Calculated properties

crystal, space group, theory, longitudinal sound velocity [km s⁻¹], transverse elastic wave velocity [km s⁻¹], Debye temperature [K], experiment
PtHg2, "P4/mmm, #123", revPBE+D3, 3.10, 1.46, 171, "Debye temperature = 167 K (tetragonal, from two-phase Hg63Pt37 sample, Mössbauer recoil-free fraction)"
EuIr2Si2, "I4/mmm, #139", revPBE, 4.78, 2.89, 365, "Debye temperature = 270 K (single crystal, calorimetric, low-temperature specific heat)"
Nb2CAs MAX phase, "P6_3/mmc, #194", SCAN, 7.00, 4.04, 547, "Debye temperature = 520 K (211 MAX phase, calorimetric)"
α-bismuth trioxide, -, revPBE+D3, 3.43, 1.87, 241, Debye temperature = 316 K (α)
LaCoGe3, "I4mm, #107", vdW-DF2, 4.19, 2.34, 280, -
Ni3TeO6 (trinickel tellurate), "R3, #146", LDA, 6.78, 3.33, 520, -
hcp lutecium, -, MS2, 3.08, 1.83, 199, "longitudinal speed of sound = 2.765 km/s (293 K), transverse speed of sound = 1.574 km/s (293 K), Debye temperature = 166 K (approximate value)"
Ba4Ag3Ge20, Pm-3n, PBE, 3.70, 1.88, 215, "Debye temperature = 323 K (type-I clathrate, calorimetric, heat capacity)"